* FeOsO$_{4}$ (P$\bar{4}$2$_{1}$m): DFT-r2SCAN formation energy -1.36 eV per atom
* CsCl-type PdIn: DFT (LDA) formation energy -0.54 eV per atom [experiment: formation enthalpy = -122.8 kJ/mol (powder, 320 K, liquid-tin solution calorimetry)]
* Ru$_{2}$AgP$_{3}$ (Pm): r2SCAN+rVV10 formation energy -0.48 eV per atom
* Zr$_{2}$RuO$_{6}$ (Pca2$_{1}$): DFT-r2SCAN formation energy -2.81 eV per atom
* ScSi$_{2}$O$_{6}$ (P$\bar{1}$): DFT-r2SCAN formation energy -3.07 eV per atom
* Y$_{5}$C$_{3}$P (Cm): DFT-r2SCAN formation energy -0.64 eV per atom
* PtSiO4 (Cmcm): DFT-r2SCAN formation energy -1.58 eV per atom
* AlO(NO$_{3}$) (I$\bar{4}$): r2SCAN+rVV10 formation energy -1.49 eV per atom
* MgNiFeSnSe$_{4}$ (Pmmm): r2SCAN+rVV10 formation energy -0.57 eV per atom
* Co$_{2}$NiAl$_{4}$ (P4/mmm): DFT-r2SCAN formation energy -0.49 eV per atom
* Zn$_{2}$Co$_{3}$ReAsS$_{7}$ (P$\bar{4}$3m): DFT-r2SCAN formation energy -0.57 eV per atom
* Co2PdPtGe2 (Amm2): DFT-r2SCAN formation energy -0.20 eV per atom